First-principles data

[PBE] MgTa2O6 in P42/mnm, (001) surface, 4.6 Å film: ionization potential = 7.16 eV
[LDA] GeBi2Te4 in R3m, 2D slab, 1 monolayer (remark: doubtful): ionization potential = 4.81 eV
[HSE06@PBE] BeZnO2 (beryllium zinc oxide) in I-42d, (110) surface, slab thickness = 9.0 Å: ionization potential = 7.82 eV
[AM05] W2MoS6 (tungsten molybdenum sulfide) in Cm, 2D slab, 3 monolayers (remark: doubtful): ionization potential = 5.35 eV
[LDA] ordered Cd0.5Zn0.5O in Pmc2_1, (010) surface, slab thickness = 12.0 Å: ionization potential = 6.01 eV
[PBE] ilmenite-type MgSnO3 in R-3, (11-20) surface, 5.3 Å film: ionization potential = 6.83 eV
[HSE06@PBE] Ga2AlAs3 (gallium aluminum arsenide), thin film exposing the (11-20) face, slab thickness ca. 8 Å, Miller indices {110} referred to the underlying cubic lattice: ionization potential = 5.51 eV
[LDA] chalcopyrite AgAlSe2 in I-42d, (110) surface, 4.2 Å film: ionization potential = 6.20 eV
[rev-vdW-DF2] PbSb2Te4 in R-3m, sheet, 1 layer: ionization potential = 5.29 eV
[PBE] rock-salt barium selenide, (001) surface, slab thickness = 16.7 Å: ionization potential = 4.25 eV [expt.: BaSe (cubic, Fm-3m): ionisation energy 4.7 eV (298 K, photoelectric threshold)]
[r²SCAN] moganite (silicon dioxide), (001) surface, slab thickness = 13.7 Å: ionization potential = 7.03 eV [expt.: SiO2 (amorphous): ionisation energy 9.4 eV]
[rVV10] orthorhombic barium chloride in Pnma, (010) surface, slab thickness = 9.4 Å: ionization potential = 6.95 eV
[HSE06] galena (PbS) in Fm-3m, (110) surface, 14.6 Å film: ionization potential = 4.51 eV [expt.: PbS (Fm-3m): ionisation energy 5 eV (photoemission threshold)]
[PBE] zinc-blende aluminium phosphide in F-43m, (110) surface, slab thickness = 5.8 Å: ionization potential = 5.56 eV
[rev-vdW-DF2] ordered In0.5Ga0.5Se in P-3m1, 2D slab, 3 monolayers (remark: doubtful): ionization potential = 5.74 eV
[LDA] rutile titania in P4_2/mnm, (001) surface, slab thickness = 14.6 Å: ionization potential = 6.31 eV [expt.: ionisation energy 7.36 eV (single crystal, (001) face, photoelectron spectroscopy)]
[LDA] RbAuO (rubidium gold oxide) in I4/mmm, (110) surface, slab thickness = 20.9 Å: ionization potential = 3.39 eV
[LDA] LiNbS3 (lithium niobium sulfide) in R-3, (11-20) surface, slab thickness = 9.2 Å: ionization potential = 6.40 eV
[PBE+D3] As2Se3 (arsenic(III) selenide) in P2_1/c, 2D slab, 3 monolayers: ionization potential = 5.09 eV
[revTPSS] Ge8S2Te5Se, sheet (remark: doubtful): ionization potential = 4.09 eV
[r²SCAN] In4O3Te3 in Cm, (010) surface, slab thickness = 4.2 Å: ionization potential = 5.86 eV
[LDA] In2Ga2P3Bi in Cm, (010) surface, slab thickness = 8.2 Å: ionization potential = 4.96 eV
[PBE0@PBE] ordered In0.2Ga0.4Al0.4As in Cm, (010) surface, slab thickness = 8.2 Å: ionization potential = 5.88 eV
[PBEsol] beta-Ag2Te in P21/c, (010) surface, 6.6 Å film: ionization potential = 4.84 eV
[PBEsol] LaSO in Cmce, (110) surface, slab thickness = 10.7 Å: ionization potential = 3.54 eV
[PBEsol] tetragonal lithium indium oxide, (001) surface, slab thickness = 9.5 Å: ionization potential = 5.28 eV
[HSE06] zinc-blende GaSb in F-43m, (110) surface, 8.6 Å film: ionization potential = 4.90 eV [expt.: ionisation energy 4.91 eV ((110) face)]
[HSE06] Al2NP in P3m1, (11-20) surface, slab thickness = 8.7 Å: ionization potential = 5.54 eV
[r²SCAN] AlBN2 in Cm, (010) surface, slab thickness = 5.3 Å: ionization potential = 5.18 eV
[PBEsol] Ge5STe4 in Cm, (010) surface, 6.1 Å film: ionization potential = 4.72 eV
[HSE06@PBE] LiAg3Cl4 (lithium silver chloride) in C2/m, (100) surface, slab thickness = 6.4 Å: ionization potential = 6.96 eV
[LDA] In2AlAs3 (indium aluminum arsenide) in P3m1, (11-20) surface, slab thickness = 6.4 Å: ionization potential = 5.31 eV